At the HSE06 level, Cd₃ZnSe₄ (C2/m, monoclinic) shows a theoretical energy band gap of 0.71 eV.
According to HSE06+D3, VNO₂F₆ (Cmmm, orthorhombic) (P = 1 GPa) has a theoretical energy band gap of 5.11 eV.
According to TM, SbSeO (I4/mmm, tetragonal) (at the lattice parameters of SbSO) has a theoretical energy band gap of 0.00 eV.
At the BEEF-vdW level, Sr₄Au₃Sb (I4/mmm, tetragonal) shows a theoretical energy band gap of 0.00 eV.
According to HSE06, SnCu3O4 (Pmm2) has a theoretical energy band gap of 0.00 eV.
At the HSE06 level, Al₂Ga₂Sb₃As (P3m1, trigonal) shows a theoretical energy band gap of 0.63 eV.
At the PBEsol level, Sc₂SbS (R3̄m, rhombohedral) shows a theoretical energy band gap of 0.00 eV.
At the HSE06 level, TiPt₃ (Pmmn, orthorhombic) shows a theoretical energy band gap of 0.00 eV.
According to r2SCAN+SOC, Co₃RuNi₄Si₄ (P1̄, triclinic) has a theoretical energy band gap of 0.00 eV.
According to rSCAN, Mo₂Al₃ (I4/mmm, tetragonal) ((001) biaxial strain, ε = +2.4%) has a theoretical energy band gap of 0.00 eV.
At the HSE06+D3(BJ) level, Ta2Pt3S4Se6 (P3m1) shows a theoretical energy band gap of 0.00 eV.
According to HSE12s, CaAuAs (P6̄m2, hexagonal) has a theoretical energy band gap of 0.00 eV.
According to HSE06, Pd₃Bi (I4/mmm, tetragonal) has a theoretical energy band gap of 0.00 eV.
At the HSE06 level, Nb₄Ta₃Mo₂ (P3̄m1, trigonal) (P = 4 GPa) shows a theoretical energy band gap of 0.00 eV.
According to DD-r2SCANH, Ba₂PbS₃ (P3̄m1, trigonal) (at the lattice parameters of Ba₂CaS₃) has a theoretical energy band gap of 3.24 eV.
According to HSE06, copper antimony ditelluride (Amm2, orthorhombic) has a theoretical energy band gap of 0.00 eV.
According to MVS, Fe3Pt (P2/m) has a theoretical energy band gap of 0.00 eV.
At the HSE06+D3 level, Hf4SnS3Se7 (P3m1) (-0.8% uniaxial strain along [1-100]) shows a theoretical energy band gap of 0.88 eV.
According to PBEsol+DMFT, CdTiGa₂ (P4/mmm, tetragonal) has a theoretical energy band gap of 0.00 eV.
At the HSE06 level, Au₅Zn₃ (P4/mmm, tetragonal) ((001) biaxial strain, ε = +1.5%) shows a theoretical energy band gap of 0.00 eV.
At the HSE06+D3(BJ) level, C₄F₆ (R3̄m, rhombohedral) shows a theoretical energy band gap of 7.81 eV.
At the LAK level, Pt₂Si₃ (P6₃/mmc, hexagonal) ((101̄0) biaxial strain, ε = +1%) shows a theoretical energy band gap of 0.00 eV.
At the PBEsol+DMFT level, TiZnAl (P6₃/mmc, hexagonal) shows a theoretical energy band gap of 0.00 eV.
At the TM level, PuTl₃ (Pm3̄m, cubic) ((111) biaxial strain, ε = +4.5%) shows a theoretical energy band gap of 0.00 eV.
At the WC level, cubic calcium metasilicate perovskite (Pm3̄m, cubic) shows a theoretical energy band gap of 3.94 eV.
According to HISS, tetragonal CHN (I4mm, tetragonal) has a theoretical energy band gap of 9.06 eV.
At the HSE06+D3 level, C₈H₈OSe₂ (P1̄, triclinic) (P = 0.5 GPa) shows a theoretical energy band gap of 2.53 eV.
According to LDA, yttrium monotelluride (P6̄m2, hexagonal) has a theoretical energy band gap of 0.00 eV. As measured, YTe (Fm-3m) has a band gap of 0 eV (a metal, no gap).
According to r2SCAN+D3(BJ), GaAl2Te3 (C2/m) has a theoretical energy band gap of 1.66 eV.
According to HSE06, Sn3Ge2Si3 (P3m1) (at 2 GPa) has a theoretical energy band gap of 0.00 eV.
At the optPBE-vdW level, silver(I) arsenate (R3c, rhombohedral) (+1% strain along the [112̄0] axis, no transverse cell relaxation) shows a theoretical energy band gap of 0.15 eV. In experiments on Ag3AsO4 (P-43n), the optical gap is 1.55 eV (from a Tauc plot for direct transitions, at an unstated temperature, by diffuse reflectance, on a powder).
At the DD-RSH-CAM level, C₄H₁₂Cl₂CoN₂₀ (P4nc, tetragonal) shows a theoretical energy band gap of 7.18 eV.